First-principles data

crystal	symmetry	system	theory	remark	result	measured
MgGe2O5	C2/c, no. 15	-	DD-PBE0	-	calculated maximum bandgap in the neighbourhood of the Fermi energy 5.716 eV; calculated HOMO-LUMO gap 5.716 eV	-
Mn2FePtNi8	Cm, no. 8	-	HSE12s	doubtful: the run may have ended in a false, metastable or unconverged electronic or spin state	density of states within about 0.4 eV of the Fermi energy 0.178 states/eV per atom; spin polarization near the Fermi level -1.59 %; highest spin moment of any atom 4.198 μ_B	-
wurtzite cadmium oxide	P63mc, no. 186	-	hybrid DFT (HSE06)	-	V/N 16.3 Å^3/atom	CdO (Fm-3m): volume 12.94 Å³/atom (diffraction)
Au6Ag5In	Immm	(001) surface, 6.1 Å film	AM05	-	density of states within about 0.2 eV of the Fermi energy 0.336 states/eV per atom	-